Computed values

Q: What does PBEsol+DMFT at 600 K with a fixed double counting, paramagnetic give for Co3Al2Sn2 [Immm, orthorhombic]?
A: The paramagnetic DMFT band gap is 0.0 eV, the mass renormalisation factor within DMFT is 1.56, the γ_DMFT per f.u. is 19.9 mJ/(mol K²), the largest equal-time local moment along one axis in DMFT is 1.35 μB and the largest dynamically screened local magnetic moment along a single axis in the paramagnetic phase (DMFT) is 0.28 μB.

Q: What does PBEsol+DMFT at 600 K with a fixed double counting, paramagnetic give for Ni3Cu13 [Amm2, orthorhombic]?
A: The paramagnetic DMFT band gap is 0.0 eV, the mass renormalisation factor within DMFT is 1.32, the γ_DMFT per f.u. is 23.3 mJ/(mol K²), the largest equal-time local moment along one axis in DMFT is 0.98 μB and the largest dynamically screened local magnetic moment along a single axis in the paramagnetic phase (DMFT) is 0.15 μB.

Q: What does PBEsol+DMFT at 600 K with a fixed double counting, paramagnetic give for V8Mn2Fe [C2/m, monoclinic]?
A: The paramagnetic DMFT band gap is 0.0 eV, the mass renormalisation factor within DMFT is 1.24, the γ_DMFT per f.u. is 21.0 mJ/(mol K²), the largest equal-time local moment along one axis in DMFT is 1.91 μB and the largest dynamically screened local magnetic moment along a single axis in the paramagnetic phase (DMFT) is 0.17 μB.

Task: estimate the r2SCAN+DMFT at 600 K with a fixed double counting, paramagnetic result for TaCo4Be3 [P4/mmm].
Answer: paramagnetic DMFT band gap 0.0 eV, mass renormalisation factor within DMFT 1.28, γ_DMFT per f.u. 5.9 mJ/(mol K²), largest equal-time local moment along one axis in DMFT 1.30 μB and largest dynamically screened local magnetic moment along a single axis in the paramagnetic phase (DMFT) 0.06 μB

Task: estimate the r2SCAN+DMFT at 600 K with a fixed double counting, paramagnetic result for BaCuB2O5 [C2] (double counting: fixed, bands: r2scan, kelvin: 600).
Answer: paramagnetic DMFT band gap 3.0 eV, largest dynamically screened local magnetic moment along a single axis in the paramagnetic phase (DMFT) 0.81 μB and largest equal-time local moment along one axis in DMFT 0.91 μB

Q: What does r2SCAN+DMFT at 600 K with a fixed double counting, paramagnetic give for Er3Fe2Si3 [Cmcm, orthorhombic] (remark: 4f levels left out; 4f moments left out)?
A: The paramagnetic DMFT band gap is 0.0 eV, the mass renormalisation factor within DMFT is 1.37, the γ_DMFT per f.u. is 12.9 mJ/(mol K²), the largest equal-time local moment along one axis in DMFT is 1.82 μB and the largest dynamically screened local magnetic moment along a single axis in the paramagnetic phase (DMFT) is 0.38 μB.

Task: estimate the r2SCAN+DMFT at 600 K with a fixed double counting, paramagnetic result for V3Te [Pm-3n, cubic].
Answer: paramagnetic DMFT band gap 0.0 eV, mass renormalisation factor within DMFT 1.24, γ_DMFT per f.u. 7.2 mJ/(mol K²), largest equal-time local moment along one axis in DMFT 1.85 μB and largest dynamically screened local magnetic moment along a single axis in the paramagnetic phase (DMFT) 0.12 μB

Q: What does PBEsol+DMFT at 600 K with a fixed double counting, paramagnetic give for TiFeAs [P-62m]?
A: The paramagnetic DMFT band gap is 0.0 eV, the mass renormalisation factor within DMFT is 2.84, the γ_DMFT per f.u. is 45.2 mJ/(mol K²), the largest equal-time local moment along one axis in DMFT is 1.99 μB and the long-time μ_loc (DMFT) is 1.16 μB.

Task: estimate the PBEsol+DMFT at 600 K with a fixed double counting, paramagnetic result for Ti3Ge [I-4, tetragonal].
Answer: paramagnetic DMFT band gap 0.0 eV, mass renormalisation factor within DMFT 1.23, γ_DMFT per f.u. 14.2 mJ/(mol K²), largest equal-time local moment along one axis in DMFT 1.67 μB and largest dynamically screened local magnetic moment along a single axis in the paramagnetic phase (DMFT) 0.20 μB

Q: What does PBEsol+DMFT at 600 K with J = 0.6 eV and a fixed double counting, paramagnetic give for Fe6Si2B [P-62m, hexagonal] (j: 0.6, double counting: fixed, bands: pbesol, kelvin: 600)?
A: The paramagnetic DMFT band gap is 0.0 eV, the mass renormalisation factor within DMFT is 2.38, the γ_DMFT per f.u. is 146.4 mJ/(mol K²), the largest dynamically screened local magnetic moment along a single axis in the paramagnetic phase (DMFT) is 1.12 μB and the largest equal-time local moment along one axis in DMFT is 1.92 μB.

Q: What does PBEsol+DMFT at 600 K with a fixed double counting, paramagnetic give for Ti2In2N [P-3m1, trigonal] (double counting: fixed, bands: pbesol, kelvin: 600)?
A: The paramagnetic DMFT band gap is 0.0 eV, the mass renormalisation factor within DMFT is 1.14, the γ_DMFT per f.u. is 12.0 mJ/(mol K²), the largest dynamically screened local magnetic moment along a single axis in the paramagnetic phase (DMFT) is 0.15 μB and the largest equal-time local moment along one axis in DMFT is 1.58 μB.

Task: estimate the PBEsol+DMFT at 600 K with a fixed double counting, paramagnetic result for ZrNiZn4 [Pmma, orthorhombic].
Answer: paramagnetic DMFT band gap 0.0 eV, mass renormalisation factor within DMFT 1.10, γ_DMFT per f.u. 7.1 mJ/(mol K²), largest equal-time local moment along one axis in DMFT 0.93 μB and largest dynamically screened local magnetic moment along a single axis in the paramagnetic phase (DMFT) 0.00 μB

Q: What does PBEsol+DMFT at 600 K with a fixed double counting, paramagnetic give for ZrTi3As4 [P3m1, trigonal]?
A: The paramagnetic DMFT band gap is 0.0 eV, the mass renormalisation factor within DMFT is 1.20, the γ_DMFT per f.u. is 9.6 mJ/(mol K²), the instantaneous local moment from dynamical mean-field theory is 1.627 μB and the long-time μ_loc (DMFT) is 0.13 μB.

Task: estimate the PBEsol+DMFT at 600 K with a fixed double counting, paramagnetic result for Heusler Co2MnGa.
Answer: paramagnetic DMFT band gap 0.0 eV, largest equal-time local moment along one axis in DMFT 3.50 μB and long-time μ_loc (DMFT) 3.29 μB
In the lab, Co2MnGa (Fm-3m) shows a band gap of 0 eV (L2_1 full Heusler, metallic, no gap).

Q: What does PBEsol+DMFT at 600 K with a fixed double counting, paramagnetic give for MnGaAl [Amm2, orthorhombic]?
A: The paramagnetic DMFT band gap is 0.0 eV, the mass renormalisation factor within DMFT is 3.20, the γ_DMFT per f.u. is 28.0 mJ/(mol K²), the largest equal-time local moment along one axis in DMFT is 2.36 μB and the largest dynamically screened local magnetic moment along a single axis in the paramagnetic phase (DMFT) is 1.40 μB.

Q: What does PBEsol+DMFT at 600 K with a fixed double counting, paramagnetic give for Cr3Si-type Nb3Pt?
A: The paramagnetic DMFT band gap is 0.0 eV, the mass renormalisation factor within DMFT is 1.12, the γ_DMFT per f.u. is 15.5 mJ/(mol K²), the instantaneous local moment from dynamical mean-field theory is 1.733 μB and the long-time μ_loc (DMFT) is 0.15 μB.
Experiment gives Nb3Pt (Pm-3n) a band gap of 0 eV (A15, a metal, no gap).